Computed values

Li2AgBi [No. 225] by DFT-LDA → volume 17.2 Å³ per atom [experiment: Li2AgBi (F-43m): volume 19.10 Å³/atom (diffraction)]
Rh (elemental rhodium) [No. 227] by PET-OMat-S (machine-learned potential) → bulk modulus 214 GPa [experiment: Rh (Fm-3m): bulk modulus 266.5 GPa (300 K)]
ordered Ga0.125In0.875N [No. 25] by SevenNet-0 (machine-learned potential) → lowest optical phonon at the zone centre (negative if imaginary) 75.93 cm⁻¹
HP3-silicon(IV) sulfide by HSEsol → calculated band gap 3.94 eV
In6Se5S, 2D form, +2.4% in-plane biaxial strain by revPBE (remark: doubtful) → ionization potential 5.83 eV
CaAgCoAs2 [I-4m2], -1.5% biaxial strain in the (110) plane by DFT (PBEsol) (remark: not the ground state) → lattice constant a 4.152 Å, lattice constant c 10.42 Å, density 6.597 g/cm³, mean distance to the nearest neighbour 2.608 Å, shortest distance from As to its first shell of neighbours 2.473 Å, longest distance from As to its first shell of neighbours 2.523 Å
Cu3Au-type ScIr3 by DFT (PBE) → density 16.81 g/cm³, mean distance to the nearest neighbour 2.789 Å, lattice constant a 3.945 Å, mean distance from the Ir site to its 12 nearest neighbours 2.789 Å
Pb2SnTiO6 [No. 99] by DFT (PBEsol) → bulk modulus 121 GPa
NiAu7 [No. 225] by DFT (PBE) (remark: without LO-TO splitting) → highest zone-center phonon frequency 159 cm⁻¹
ZnS [P63/mmc] by vdW-DF-cx → energy relative to the R3m structure 181.5 meV/atom
cubic perovskite caesium cadmium fluoride [No. 221], +1% equibiaxial strain in (001) by SevenNet-0 (machine-learned potential) → lowest optical phonon at the zone centre (negative if imaginary) 68.00 cm⁻¹
calcite CaCO3 [R-3c], at 4 GPa by DFT (PBEsol) → lattice constant a 4.972 Å, lattice constant c 16.31 Å, density 2.856 g/cm³, mean distance to the nearest neighbour 1.495 Å, shortest distance from Ca to its first shell of neighbours 2.310 Å, longest distance from Ca to its first shell of neighbours 2.310 Å [experiment: CaCO3 (R-3c) at ambient pressure: a = 4.991, c = 16.972 Å (diffraction), density 2.7 g/cm³ (298 K)]